crystal & symmetry & system & theory & remark & result & lab value \\
\hline
Y3In4AlN8 & C222 & - & GGA-PBEsol & - & lattice constant a 6.639 Å; lattice constant b 9.226 Å; lattice constant c 6.663 Å; density 7.040 g/cm³; mean distance to the nearest neighbour 2.246 Å; mean distance from In to its 6 nearest neighbours 2.349 Å & - \\
rhombohedral YNaS2 & No. 166 & neutral Cu interstitial, 28-atom cell, from the pure elements & LDA & doubtful: it includes the strain energy of another functional's geometry & formation energy 1.78 eV & - \\
cubic SnBaO3 & No. 221 & - & vdW-DF2 & - & longitudinal speed of sound in a polycrystal 5.730 km/s; transverse speed of sound in a polycrystal 3.536 km/s; elastic Debye temperature 461.9 K & longitudinal speed of sound = 6373 m/s (cubic, ceramic, ultrasonic pulse-echo), transverse speed of sound = 3333 m/s, or 3.333 km/s (cubic, single crystal, 298 K), Debye temperature = 497 K (cubic, single crystal, calorimetric, undoped, flux-grown, specific heat) \\
Cd5Zn2SSe6 & R3m & Li substituting for Cd (site 5 of 5), 20% Li & GGA-PBEsol & - & lattice constant a 4.100 Å; lattice constant c 73.01 Å; mean distance from the doped site to its 4 nearest neighbours 2.565 Å; change in volume per atom -2.368 % & - \\
tetragonal NiLaBN & No. 129 & - & GGA-PBE & - & volume 13.1 Å³ per atom & volume = 13.29 Å³/atom (diffraction) \\
orthorhombic Mo3TiCN & No. 44 & (010) slab, 4.2 Å film & GGA-PBEsol & - & mean distance to the nearest neighbour 2.083 Å; distance between the film's outermost nuclei 2.836 Å; shortest distance between two atoms 2.053 Å & - \\
monoclinic Pt3NiSi4 & No. 6 & - & LDA & - & density of states within about 0.4 eV of the Fermi level 0.278 states/eV per atom & - \\
IrPtGeSi & P21/m & (010) surface, 5.4 Å film & LDA & - & density of states within about 0.2 eV of the Fermi level 0.485 states/eV per atom & - \\
TiTe2 & R3m & sheet, 1 layer & LDA & - & electron affinity 5.38 eV & - \\
rhombohedral Sn2RbKO3 & No. 166 & neutral Sn vacancy defect, 28-atom cell, from the pure elements & GGA-PBE & doubtful: it includes the strain energy of another functional's geometry & formation energy 4.15 eV & - \\
W2SSe3 & P3m1 & Cl substituting for Se (site 2 of 3), 1 in 12 & PBE+D3(BJ) & doubtful: the cell may not be fully relaxed & net spin moment of the cell 0.216 μB; largest spin moment on one atom 0.050 μB & - \\
Mg2Zn2S3Se & P3m1 & (11-20) surface, 3.9 Å film & r²SCAN & - & ionization potential 6.49 eV & - \\
Cs2ReCl6 & Fm-3m & S substituting for Cl, 1 in 24 & LDA & doubtful: the moment doesn't fit the electron count, so bands are partly filled on this k-mesh & calculated widest gap near the Fermi level 0.416 eV; calculated gap between filled and empty levels 0.000 eV & - \\
monoclinic CdZn3Mg2O6 & No. 8 & - & HSE & - & calculated band gap 2.46 eV & - \\
monoclinic Mo2MgCdO8 & No. 3 & - & PET-MAD-S 1.6 (machine-learned potential) & - & volume 11.7 Å³ per atom & - \\
Sn3C2Ge & P3m1 & (11-20) surface, 3.7 Å film & GGA-PBEsol & - & electron affinity 4.22 eV & - \\
monoclinic Al2Mg3Si3N8 & No. 6 & - & LDA & - & mean electron effective mass 0.42 electron masses & - \\
tetragonal Pb3Se2Te & No. 139 & (110) slab, 6.2 Å film & GGA-PBEsol & - & electron affinity 3.43 eV & - \\
FeS2 & - & (001) thin film, about 8 Å thick & LDA & - & electron affinity 4.75 eV & - \\
trigonal YLaO3 & No. 156 & - & HSE06@PBE & - & calculated band gap 5.86 eV & - \\
rhombohedral ZnHgSSe & No. 160 & (11-20) slab, 12.2 Å film & GGA-PBEsol & - & surface energy 0.31 J/m² & - \\
orthorhombic Hf4CN3 & No. 65 & Ta on the Hf site (next to 2 C and 4 N), 1 in 16 & r²SCAN & - & lattice constant a 6.420 Å; lattice constant b 9.074 Å; lattice constant c 3.204 Å; mean distance from the doped site to its 6 nearest neighbours 2.264 Å; change in volume per atom -0.536 % & - \\
AsPN2F4 & Cm & - & PBE+D3(BJ) & - & lattice constant a 5.417 Å; lattice constant b 8.713 Å; lattice constant c 5.010 Å & - \\
monoclinic SnGe2Si5 & No. 8 & - & r²SCAN & - & mean distance from Ge to its 4 nearest neighbours 2.425 Å & - \\